Simulation summary

Within r2SCAN, tetragonal TaTe4 [P4/mcc] is found to have a volume per atom of 30 Å3/atom. When TaTe4 (P4cc) is measured, the volume is 28.89 Å³/atom (diffraction). Within GFN1-xTB (tight binding), orthorhombic WMo2ReS8 [Pmm2] (-1.2% [010] uniaxial strain) (remark: doubtful: it relaxed to a cell whose proportions differ from the given one's by over 8%) is found to have a volume per atom of 17 Å3/atom. tetragonal ordered PtIn1.5Ga0.5 [P-4m2] (under 4.5 GPa) was studied in revPBE, where its volume per atom equals 21 Å3/atom. Within PBEsol, monoclinic GaAlS3 [Cc] ((001) biaxial strain, ε = +1.5%) is found to have a volume per atom of 22 Å3/atom. Within r2SCAN, monoclinic Pb3ZrTi2O9 [Pm] (-1% [010] uniaxial strain) is found to have a volume per atom of 14 Å3/atom. Within PBE, RuCo4Cu [C2/m] (-1.2% uniaxial strain along [100]) is found to have a volume per atom of 12 Å3/atom. Within PBE, tetragonal Ga2AsBi [P-4m2] is found to have a volume per atom of 28 Å3/atom. orthorhombic TiMnCo [Imma] was studied in SevenNet-0 (machine-learned potential), where its volume per atom equals 12 Å3/atom. Within PBE, NaLiC2 [C2/c] (+0.75% biaxial strain in the (001) plane) is found to have a volume per atom of 15 Å3/atom. Within PBE, tetragonal Pd5InP [P4/mmm] is found to have a volume per atom of 16 Å3/atom. hexagonal WC [P-6m2] was studied in PBE, where its volume per atom equals 11 Å3/atom. In experiments on it, the volume is 10.38 Å³/atom (300 K, diffraction). Within PBEsol, rhombohedral Li8HfO6 [R-3] (under 6 GPa) is found to have a volume per atom of 8 Å3/atom. Within PET-OMat-S (machine-learned potential), orthorhombic FeCoPtNi [Pmmm] ((001) biaxial strain, ε = -1%) is found to have a volume per atom of 12 Å3/atom. Within SevenNet-l3i5 (machine-learned potential), Sr2MgWO6 [I4/m] (-0.5% uniaxial strain along [001]) is found to have a volume per atom of 13 Å3/atom. Within PBEsol, trigonal Cd2ZnSe3 [P3m1] is found to have a volume per atom of 26 Å3/atom. PbZrO2Se [P4/mmm] was studied in LDA, where its volume per atom equals 18 Å3/atom.